Computed values

C2 Ta1 Ti1 (P4/mmm) by DFT (LDA) → average DOS within approximately ±0.2 eV of the Fermi level 0.296 states/eV per atom, average electron speed at the Fermi level 6.937 10⁵ m/s
As1 Au1 Ga1 P1 (P3m1), on the lattice of InGaPAs by DFT-PBEsol → average DOS within approximately ±0.2 eV of the Fermi level 0.801 states/eV per atom, average electron speed at the Fermi level 3.942 10⁵ m/s
K (Fm-3m) by DFT-PBE → average DOS within approximately ±0.2 eV of the Fermi level 0.756 states/eV per atom, average electron speed at the Fermi level 8.099 10⁵ m/s, Drude plasma energy ħω_p averaged over directions 4.220 eV, directionally averaged resistivity–mean free path product 21.87 10⁻¹⁶ Ω m²; vs observed: K (bcc, Im-3m): plasma energy = 3.72 eV (optical)
Co1 Mo2 Ni1 (Pmmm) by revPBE → average DOS within approximately ±0.2 eV of the Fermi level 0.773 states/eV per atom, average electron speed at the Fermi level 3.539 10⁵ m/s
delta-Al3Ni2, +3% uniaxial strain along [0001] by DFT-r2SCAN → average DOS within approximately ±0.2 eV of the Fermi level 0.240 states/eV per atom, axial stress under uniaxial loading (tensile positive) 7.996 GPa
AlB2-type TaB2 by DFT (LDA) → average DOS within approximately ±0.2 eV of the Fermi level 0.311 states/eV per atom, average electron speed at the Fermi level 9.199 10⁵ m/s, G_VRH 227.0 GPa, E_Hill 554.9 GPa, elastic stiffness c11 657.6 GPa, elastic stiffness c12 152.9 GPa; vs observed: shear modulus = 228 GPa (powder), Young's modulus = 551 GPa
Al2 Cu1 Ir1 (P4/mmm) by DFT-r2SCAN → average DOS within approximately ±0.2 eV of the Fermi level 0.253 states/eV per atom, average electron speed at the Fermi level 7.325 10⁵ m/s
Ir by WC → average DOS within approximately ±0.2 eV of the Fermi level 0.896 states/eV per atom, average electron speed at the Fermi level 8.021 10⁵ m/s, Drude plasma energy ħω_p averaged over directions 10.72 eV, directionally averaged resistivity–mean free path product 3.699 10⁻¹⁶ Ω m²; vs observed: Ir (Fm-3m): product of resistivity and mean free path = 3.8 10⁻¹⁶ Ω m² (film, 295 K, by Fuchs' model, Fuchs-Sondheimer fit of resistivity against thickness)